Computed values

[GGA-PBEsol] Ag2Cu2Al in R3m, uniaxial [0001] strain of +2.4%: atomic volume = 14.5 Å³ per atom
[GGA-PBE] ordered Sn0.25Si0.75O2 in Fmm2: atomic volume = 20.5 Å³ per atom
[RPBE] L12 Fe3Pt in Pm-3m: atomic volume = 13.5 Å³ per atom; vs experiment: volume 12.97 Å³/atom (diffraction)
[rev-vdW-DF2] HfSSe in P3m1, (0001) plane strained biaxially by +1.5%: atomic volume = 24.1 Å³ per atom
[GGA-PBE] CsInHf2O6 in P4/mmm, at 6 GPa: atomic volume = 13.7 Å³ per atom
[SevenNet-l3i5 (machine-learned potential)] chalcopyrite zinc germanium diarsenide: atomic volume = 23.6 Å³ per atom; vs experiment: volume 22.40 Å³/atom (diffraction)
[PBE+D3] ordered In0.25Ga0.75As in Amm2: atomic volume = 24.9 Å³ per atom
[GGA-PBEsol] TaW2N3 in R32: atomic volume = 10.3 Å³ per atom
[GGA-PBE] B2 HfRu in Pm-3m: atomic volume = 17.2 Å³ per atom; vs experiment: volume 16.77 Å³/atom (diffraction)
[GGA-PBE] Zn6GaAl3O12 in Cm, +2% uniaxial strain along [001]: atomic volume = 11.1 Å³ per atom
[GGA-PBE] MgHg3S2Se2 in P3m1: atomic volume = 27.9 Å³ per atom
[GGA-PBE] antiperovskite Ti3AlN, uniaxial [110] strain of -1.5%: atomic volume = 14.0 Å³ per atom